First-principles data

At the r²SCAN level, Hf1 O8 Ti3 (space group Cm) shows an atomic volume of 12 Å³/atom. At the LDA level, Ag1 Bi1 Te1 (space group C2/c) (remark: doubtful: it relaxed to a cell whose proportions differ from the given one's by over 8%) shows an atomic volume of 27 Å³/atom. At the GGA-PBEsol level, Ba1 Mn1 O8 Sb2 (space group C2/m) (magnetic configuration: parallel) shows an atomic volume of 15 Å³/atom. At the GGA-PBEsol level, Li2 Mg1 S2 Se2 Si1 (space group Fmm2) shows an atomic volume of 22 Å³/atom. According to CHGNet 0.3.0 (machine-learned potential), Cr1 Mo1 O6 (space group P4/mmm) has an atomic volume of 13 Å³/atom. According to r²SCAN, Ag2 Au1 Ni1 (space group P4/mmm) (1.5 GPa) has an atomic volume of 15 Å³/atom. In the lab, HfGeO4 (I41/a) shows a volume of 10.34 Å³/atom (diffraction). According to GGA-PBEsol, HfGeO4 (space group Pc) has an atomic volume of 10 Å³/atom. Measurements on TiTe (P63/mmc) find a volume of 20.34 Å³/atom (diffraction). At the r2SCAN+D3(BJ)-ATM level, TiTe (space group P-6m2) shows an atomic volume of 21 Å³/atom.